DFT results

Sc-Ir-Ga compound ScIrGa in P-6m2 by HSE06 -> single-crystal elastic constant C13 62.69 GPa, single-crystal elastic constant C33 225.8 GPa, single-crystal elastic constant C44 36.43 GPa, Poisson's ratio (Hill) 0.341, longitudinal acoustic velocity (polycrystalline average) 4.718 km/s, transverse acoustic velocity vT in polycrystalline form 2.316 km/s
Pb3Hg2Se5 (lead mercury selenide) in R3m by HLE17 -> electron effective mass m* 0.22 mₑ
L12 Ir3Nb, uniaxial [111] strain of +3%, laterally clamped by PBEsol -> min. optical phonon freq. at Γ (imag. as negative) 116.3 cm⁻¹
inverse perovskite InLa3O by PBEsol -> atomic volume 25.2 Å^3/atom
rock-salt InN in Fm-3m, +1.5% uniaxial strain along [110] by r²SCAN (remark: without LO-TO splitting) -> highest Γ-point phonon frequency 310 cm⁻¹ [experimental value: InN (F-43m): highest zone-centre phonon = 457 cm⁻¹ (film, Raman scattering)]
V-Ag compound V3Ag4 in P6/mmm by PBEsol -> average DOS within approximately ±0.2 eV of the Fermi level 0.687 states/eV per atom, polycrystalline shear modulus in the Voigt-Reuss-Hill approximation 48.07 GPa, Hill-averaged Young's modulus 130.1 GPa, single-crystal elastic constant C11 233.6 GPa, single-crystal elastic constant C12 130.7 GPa, single-crystal elastic constant C13 88.09 GPa
Ga2S2Te in I41md by vdW-DF3-opt1 -> formation energy from the elements -0.63 eV atom⁻¹
GeO4Ti in I-4m2, ε_biax = +2% in the (001) plane by GLLB-SC -> theoretical Eg (direct) 4.677 eV
1T-tin diselenide, +3% biaxial (0001) strain at constant perpendicular cell length by GW (G0W0@HSE06) -> theoretical bandgap energy 1.43 eV [experimental value: SnSe2 (P-3m1): band gap = 1.03 eV (n-type)]
MgSSe4Zn4 in R3m, at 1.5 GPa by LDA -> atomic volume 21.3 Å^3/atom
GeIrNiSi in Pmn21 by SCAN (remark: doubtful: it includes the strain energy of another functional's geometry) -> formation energy from the elements -0.56 eV atom⁻¹
Ag3NbSeTe3 in R3m by PBEsol -> atomic volume 30.3 Å^3/atom
Sc-Ru-Cd compound Sc2RuCd2 in I4/mmm by TM -> atomic volume 19.2 Å^3/atom
Ca2HfZrP4 (calcium hafnium zirconium phosphide) in P2/m by PET-MAD-S 1.6 (machine-learned potential) -> atomic volume 21.1 Å^3/atom
Mg2CdZnO4 (magnesium cadmium zinc oxide) in Cm by r2SCAN-L -> electron effective mass m* 0.26 mₑ
Ta-Mn-Ir-Rh compound Ta2Mn2Ir3Rh in Fmmm by HSE12 -> theoretical bandgap energy 0.00 eV
Ta-W compound Ta5W in P-3m1, at 16 GPa by HSE06 -> average DOS within approximately ±0.2 eV of the Fermi level 0.757 states/eV per atom
Y3Si in Pm-3m by LDA -> formation energy from the elements -0.34 eV atom⁻¹
Y-Au-Ga compound Y2Au2Ga in Cmmm by optPBE-vdW -> atomic volume 22.7 Å^3/atom
Zn-Cu compound ZnCu in P-6m2 by vdW-DF2 -> atomic volume 14.8 Å^3/atom [experimental value: ZnCu (Pm-3m): volume = 12.77 Å³/atom (diffraction)]
KLiO4S in I-4 by r²SCAN -> theoretical Eg (direct) 6.083 eV
In3BP4 in P-4m2 by r²SCAN -> K0 80 GPa
BeZn2CdTe4 in P-42m, on the lattice of BeMgZn2Te4 by r²SCAN -> theoretical bandgap energy 1.87 eV
Pd2InAl in P4/mmm by HSE06 -> K0 141 GPa
Zn2LaSi2 (zinc lanthanum silicide) in P4/mmm by LDA -> atomic volume 17.7 Å^3/atom
Al4N3P in P-43m by N12-SX -> theoretical bandgap energy 0.57 eV
AsGeMgP in I212121, cell parameters taken from MgSnPAs by r²SCAN -> min. optical phonon freq. at Γ (imag. as negative) 103.9 cm⁻¹
TiFeCoSi (titanium iron cobalt silicide) in F-43m, ε_biax = -0.75% in the (001) plane by LDA -> average DOS within approximately ±0.2 eV of the Fermi level 0.694 states/eV per atom, Fermi velocity averaged over the Fermi surface 1.837 10⁵ m/s
LaYCu2S4 in P-3m1 by M11 -> theoretical bandgap energy 7.75 eV
Ta-Ni-Al compound TaNi5Al4 in P4/mmm by r²SCAN -> formation energy from the elements -0.58 eV atom⁻¹
OSeSi in I212121 by rSCAN (remark: doubtful: it includes the strain energy of another functional's geometry) -> mixing enthalpy with respect to I-42d SiO2 and I-42d SiSe2 147.7 meV/atom
Ge3PbSi in Imm2, +1.5% uniaxial deformation along [010] by PBEsol -> atomic volume 25.5 Å^3/atom